r2SCAN meta-GGA run on Sc3GaAlN5 [I4mm], +1.5% biaxial strain in the (001) plane finished: calculated smallest direct gap = 0.776 eV
DFT (PBEsol) run on hexagonal InN finished: volume = 15.5 Å³ per atom; vs expt.: volume = 15.39 Å³/atom (diffraction)
PET-OMat-S (machine-learned potential) run on AgCuPt [P3m1] (remark: without LO-TO splitting) finished: highest zone-center phonon = 213 cm⁻¹
PBEsol+SOC run on cubic Ag₂O finished: elastic constant C11 = 89.43 GPa, elastic constant C12 = 87.29 GPa, elastic constant C44 = -2.33 GPa
optB88-vdW run on Co₃Au [Pm-3m], +3% strain applied along the [111] axis finished: magnetic moment = 1.24 μB per atom
PBE+D3(BJ) run on AsTaBr8 [P2/m] (remark: doubtful) finished: hole mass (harmonic mean over directions) = 0.964 m_e
MACE-MPA-0 (machine-learned potential) run on nickeline (NiAs) [P63/mmc] finished: formation energy = -0.29 eV per atom; vs expt.: formation enthalpy = -72 kJ/mol, or -0.373 eV/atom (hexagonal, 298 K)
DFT (PBEsol) run on WHf₂SiO₈ [P2] finished: volume = 10.6 Å³ per atom
GLLB-SC run on Ba₂ZrPbO₆ [P4/mmm], +1.5% strain applied along the [001] axis finished: calculated band gap = 1.28 eV
PBE+D3(BJ) run on Li₂Sn₂O₅ [Ccc2] finished: hole mass (harmonic mean over directions) = 3.284 m_e
PET-MAD-S 1.6 (machine-learned potential) run on Cs₂SiF₆ [Fm-3m] finished: volume = 19.5 Å³ per atom; vs expt.: volume = 19.52 Å³/atom (diffraction)
SevenNet-l3i5 (machine-learned potential) run on Ag₂BC₂ [I4/mmm] finished: volume = 12.8 Å³ per atom
DFT (PBEsol) run on In₃Al₂GaP₃As₃ [Cm], -2% strain applied along the [001] axis finished: lattice constant a = 7.063 Å, lattice constant b = 12.35 Å, lattice constant c = 6.923 Å, density = 4.558 g/cm³, mean distance to the nearest neighbour = 2.419 Å, shortest distance from In to its first shell of neighbours = 2.516 Å
r2SCAN meta-GGA run on TiSSe, two-dimensional crystal finished: mean distance to the nearest neighbour = 2.459 Å, height between the outermost atoms = 3.101 Å, lattice constant a = 3.487 Å, lattice constant b = 6.046 Å, mean distance from the Ti site to its 6 nearest neighbours = 2.490 Å
DFT-LDA run on Fe₂Pt₂PdNi [Cm], +2.4% strain applied along the [100] axis finished: magnetic moment = 1.19 μB per atom
DFT (PBEsol) run on SrTiO₃ [P4mm], at 5 GPa finished: volume = 11.5 Å³ per atom; vs expt.: SrTiO3 (Pm-3m) at ambient pressure: volume = 11.91 Å³/atom (diffraction)
Stillinger-Weber (force field) run on ZnHgSSe [R3m] finished: elastic constant C44 = 25.63 GPa, Poisson's ratio (Hill average) = 0.323, longitudinal speed of sound in a polycrystal = 4.076 km/s, transverse speed of sound in a polycrystal = 2.083 km/s, elastic Debye temperature = 240.8 K
DFT-LDA run on WTi₃Se₂Te₆ [P3m1] finished: density of states within about 0.4 eV of the Fermi level = 0.613 states/eV per atom
DFT (PBE) run on HfTi₂CN₂ [I4mm] finished: volume = 10.6 Å³ per atom
DFT (PBE) run on WSe₂, two-dimensional crystal finished: ionization energy = 5.09 eV
revTPSS run on BaMoP2O8 [C2/m], +2% uniaxial strain along [001] finished: magnetic moment = 0.17 μB per atom
PET-OMat-S (machine-learned potential) run on TaRuO₄ [Cmmm] (remark: without LO-TO splitting) finished: highest zone-center phonon = 705 cm⁻¹
PET-OMat-S (machine-learned potential) run on CuS₂ [P6₃/mmc] (remark: doubtful: it includes the strain energy of another functional's geometry) finished: energy relative to the Pa-3 structure = 248.5 meV/atom
DFT (PBEsol) run on BaPb [Cmcm] finished: lattice constant a = 5.306 Å, lattice constant b = 12.67 Å, lattice constant c = 4.792 Å, density = 7.105 g/cm³, mean distance to the nearest neighbour = 3.375 Å; vs expt.: a = 5.29, b = 12.6, c = 4.78 Å (on the paper's own axes)
PET-OMAD-S (machine-learned potential) run on erniggliite (Tl₂As₂SnS₆), under biaxial strain of -1.2% in the (0001) plane finished: volume = 24.6 Å³ per atom; vs expt.: unstrained Tl2As2SnS6 (P-3): volume = 25.17 Å³/atom (diffraction)
DFT-LDA run on NbNO [C2/m] (remark: doubtful: it includes the strain energy of another functional's geometry) finished: formation energy = -2.05 eV per atom
r2SCAN meta-GGA run on TiSiO₄ [Cmmm] (remark: without LO-TO splitting) finished: highest zone-center phonon = 876 cm⁻¹
revPBE run on B2 FeAl finished: magnetic moment = 0.35 μB per atom
DFT (PBEsol) run on Co₂OS [P-6m2] finished: lowest optical phonon at the zone centre (negative if imaginary) = 153.7 cm⁻¹
DFT (PBEsol) run on ordered Sn₀.₁Ge₀.₉ [Imm2], -0.8% strain applied along the [001] axis finished: longest distance from Ge to its first shell of neighbours = 2.627 Å, mean transverse strain = 0.233 %
DFT-LDA run on Hg₅MnSe₂Te₄ [Cm] (remark: doubtful: it includes the strain energy of another functional's geometry) finished: formation energy = -0.07 eV per atom
PET-MAD-S 1.6 (machine-learned potential) run on AuAsSn₂O₆ [Pmm2] finished: volume = 13.7 Å³ per atom